Simulation summary

Compound; Symmetry; Functional; Remark; Calculated band gap E_g [eV]; expt.
SrMgF₄; No. 4; HSE06; -; 9.1; -
AgIn₁₆Nb₁₅O₄₈; No. 1; HSE06; -; 0.0; -
CsDyW2O8; Pccm; HSE06; 4f levels left out; 5.7; -
FeB-type LaSi; Pnma; r2SCAN+rVV10; -; 0.0; band gap 0 eV (a metal, no gap)
Cu₂HgSnSeS₃; No. 8; HSE06; -; 0.6; -
SrSn(PO₄)₂; No. 15; HSE06; -; 5.9; SrSn(PO4)2 (phase not stated): optical gap 3.76 eV (UV absorption edge, UV-Vis absorption)
MgScAlO₄; No. 12; HSE06; -; 6.1; -
Mo3Co3N; Fd-3m; r2SCAN+rVV10; -; 0.0; -
PdPtGe₂; No. 11; r2SCAN; -; 0.0; -
CdGa4Sb4S; R3m; HSE06; -; 0.7; -
Ba₁₆Zr₃Ti₁₂MoO₄₈; No. 8; HSE06; -; 1.6; -
tetragonal YOF; P4/nmm; HSE06; -; 6.6; YOF (R-3m): band gap 7.2 eV (powder)
Na₂Nb₄O₁₁; No. 9; HSE06; -; 4.3; Na2Nb4O11 (C2/c): band gap 3.6 eV (powder)
K2GeTe3O12; R-3m; DD-RSH-CAM with spin-orbit coupling; -; 4.6; -
TaTe₄; No. 124; r2SCAN+rVV10; -; 0.0; band gap 0 eV (metallic, no gap)
Cu₈Zn₁₆Al₇BS₃₂; No. 121; B3LYP; -; 3.1; -
Ta₆Mo₅Pt; No. 71; r2SCAN; -; 0.0; -
Ca₃GeBr₂; No. 12; HSE06; -; 0.9; -
As₂Te₂S; No. 166; HSE06+D3; -; 0.8; -
CaTi₄N₆; No. 63; HSE06; -; 1.1; -
Pb24O23S; Amm2; HSE06+D3; -; 1.9; -
Sb4(BO4)(PO4)3; Cm; HSE06; -; 1.1; -
Ga4GeSb2Se; I-4; HSE06; -; 0.9; -
La6Ir3Pd; P21/m; r2SCAN; -; 0.0; -